First-principles data

In the lab, BaSrTi2O6 (alloy, Pm-3m) shows a smallest direct gap of 3.96 eV (film, optical transmittance). We ran AM05 on the barium strontium titanium oxide BaSrTi2O6 (P4/mmm) and found that its computed smallest direct gap is 2.013 eV. In the lab, unstrained MgO (Fm-3m) shows a volume of 9.28 Å³/atom (77 K, diffraction). When wurtzite MgO (P63mc) (-1.5% biaxial strain in the (11-20) plane) is calculated with SCAN, the volume is 11.5 Å³ per atom.